DFT results

With GGA-PBE, we obtain for the (100) facet of tetragonal RhAuPb4 (No. 97) (d_slab = 14.2 Å) a work function of 3.73 eV.

Calculations on Ge_{Ga} (next to 1 Ga and 3 Se) in trigonal ordered In0.5Ga0.5S0.25Se0.75 (No. 156) (1/8 substitution) with PBE+D3(BJ) (remark: doubtful: the moment doesn't fit the electron count, so bands are partly filled on this k-mesh) yield a calculated gap between filled and empty levels of 0.000 eV.

With GGA-PBE, we obtain for FeCo8Se6S2 (I4/mmm) a volume of 15.5 Å³ per atom.

Calculations on V_{Cd} (q = 0) in trigonal MgCdZnO3 (No. 156) (supercell of 24 atoms) with PBE+D3 yield a net spin moment of the cell of 2 μB and a largest spin moment on one atom of 0.260 μB.

Calculations on rhombohedral TiCoNiSi3 (No. 160) (at a (0001) biaxial strain of -1%, indices referred to the ordered structure's axes) with LAK (remark: doubtful) yield a density of states within about 0.4 eV of the Fermi level of 0.367 states/eV per atom.

Calculations on monoclinic ordered Sc0.5Ga0.5N (No. 8) ((11-20) biaxial strain, ε∥ = +1%) with GGA-PBE yield a lattice constant a of 5.932 Å, a lattice constant b of 3.363 Å and a lattice constant c of 5.366 Å.

Calculations on the (11-20) facet of trigonal LiBSe2 (No. 156) (d_slab = 3.5 Å) with DFT-LDA yield a mean distance to the nearest neighbour of 2.043 Å, a distance between the film's outermost nuclei of 2.539 Å and a shortest distance between two atoms of 1.893 Å.

With MACE-MPA-0+D3(BJ) (machine-learned potential), we obtain for rhombohedral MnZnPCl (No. 160) (remark: not the ground state) an elastic constant C44 of 8.41 GPa.

With revPBE, we obtain for WSiC2 (P63mc) a density of states within about 0.4 eV of the Fermi level of 0.401 states/eV per atom.

With RPBE, we obtain for Sn_{Zr} (q = 0) in tetragonal ZrSnTe (No. 129) (supercell of 24 atoms) a density of states within about 0.4 eV of the Fermi level of 0.269 states/eV per atom.

With GGA-PBE, we obtain for ZnSiN2 (P3m1) (remark: doubtful) a formation energy of -0.41 eV per atom.

With GGA-PBEsol, we obtain for Cs2S3 (Cmc21) a lattice constant a of 7.558 Å, a lattice constant b of 10.97 Å, a lattice constant c of 7.942 Å, a density of 3.652 g/cm³, a mean distance to the nearest neighbour of 2.601 Å and a shortest distance between two atoms of 2.087 Å. Measurements on it find a = 7.712, b = 10.939, c = 8.111 Å (diffraction, on the paper's own axes) and a density of 3.47 g/cm³.

With WC, we obtain for Sn_{Al} in rhombohedral GaAlNAs (No. 160) (1/7 substitution) a density of states within about 0.4 eV of the Fermi level of 0.101 states/eV per atom.

With GGA-PBEsol, we obtain for a neutral Bi-on-Li antisite (site 4 of 4) in Li4Ag2InBi (R3m) (32-atom cell) a density of states within about 0.4 eV of the Fermi level of 0.243 states/eV per atom.

With GGA-PBEsol, we obtain for rhombohedral LaYCo2O6 (No. 155) (remark: doubtful: it includes the strain energy of another functional's geometry) an energy of mixing from LaCoO3 and YCoO3 in the R-3c structure of 14.64 meV/atom.

Calculations on V_{Si} (q = 0) (site 1 of 3) in open-framework silicon (Si24) (No. 63) (36-atom supercell, referenced to the pure elements) with MACE-MPA-0 (machine-learned potential) yield a formation energy of 2.47 eV.

With GGA-PBE, we obtain for CuAgCd (Cmcm) a density of 9.026 g/cm³, a mean distance to the nearest neighbour of 2.705 Å, a lattice constant a of 5.593 Å, a lattice constant b of 9.086 Å, a lattice constant c of 8.220 Å and a mean distance from Cu to its 6 nearest neighbours of 2.610 Å.

Calculations on alpha-aluminum fluoride (No. 167) with PBE0 yield a calculated band gap of 10.71 eV. As measured, AlF3 (R-3c) has a band gap of 11.0 eV (approximate value).

With DFT-LDA, we obtain for the (010) facet of orthorhombic copper germanium selenide (d_slab = 17.8 Å) a work function of 5.11 eV.

Calculations on Zn_{Ga} in rhombohedral GaAlNP (No. 160) (1/7 substitution) with GGA-PBE yield a lattice constant a of 3.518 Å, a lattice constant c of 17.72 Å, a mean distance from the doped site to its 4 nearest neighbours of 2.259 Å and a change in volume per atom of -0.735 %.

Calculations on In2SeS (P-6m2) (under +0.8% of biaxial strain in the (0001) plane) with PBE+D3(BJ) yield a lattice constant a of 3.976 Å and a lattice constant c of 16.33 Å.

With GGA-PBE, we obtain for a neutral N vacancy (site 2 of 2) in Hf4CN3 (Cmmm) (32-atom cell) a mean outward shift of the defect site's first shell of neighbours of 0.054 Å and a largest shift of a host atom of 0.068 Å.

With GGA-PBEsol, we obtain for the (010) facet of monoclinic gallium(III) sulfide (d_slab = 6.4 Å) a mean distance to the nearest neighbour of 2.265 Å, a distance between the film's outermost nuclei of 5.038 Å and a shortest distance between two atoms of 2.198 Å.

Calculations on In substituting for Ge (next to 2 S and 4 Se) in a sheet of GeSSe (1 in 16) with r²SCAN+D3(BJ)-ATM yield a work function of 6.08 eV.

Calculations on Sb_{Se} in trigonal BeCdSeTe (No. 156) (11.1% Sb-doped) with HSE (remark: doubtful: the k-mesh, or the interpolation on it, may be too coarse) yield a calculated widest gap near the Fermi level of 1.264 eV.

With GGA-PBEsol, we obtain for Ag_{Pd} (site 2 of 3) in tetragonal NiPd (No. 99) (8.33% Ag-doped) a lattice constant a of 2.667 Å, a lattice constant c of 10.67 Å, a mean distance from the doped site to its 12 nearest neighbours of 2.698 Å and a change in volume per atom of 0.598 %.

Calculations on Zn_{Al} in rhombohedral ScAlAs2 (No. 166) (1/7 substitution) with PET-MAD-S 1.6 (machine-learned potential) yield a substitution energy of 0.90 eV.

With DFT-LDA, we obtain for an ultrathin sheet of monoclinic ordered In0.75Ga0.25Te (No. 6) (layer number N = 1) a calculated band gap of 1.35 eV.

With GGA-PBE, we obtain for a (0001)-cut slab of Zr3CN (thickness of about 10 Å, with substitution of the outermost C by O) a density of states within about 0.2 eV of the Fermi level of 0.795 states/eV per atom.

Calculations on an ultrathin sheet of trigonal ZrAsBr (No. 156) (number of layers: 3) with PET-OMAD-S+D3(BJ) (machine-learned potential) yield a cleavage energy of 0.67 J/m².

Calculations on the (100) surface of HfTiN (Cmmm) (13.9 Å film) with DFT-LDA yield a work function of 3.13 eV.

With DFT-LDA, we obtain for the (110) facet of cubic gallium antimonide (d_slab = 10.8 Å) an ionization potential of 4.67 eV. Experimentally, it has an ionisation energy of 4.79 eV (single crystal, (110) face, 1x1 surface).